defect chalcopyrite Ga2ZnTe4
functional: r²SCAN
compression modulus: 35 GPa
measured: Ga2ZnTe4 (alloy, I-42m): bulk modulus = 39.8 GPa (295 K, diamond-anvil X-ray diffraction to 12.1 GPa)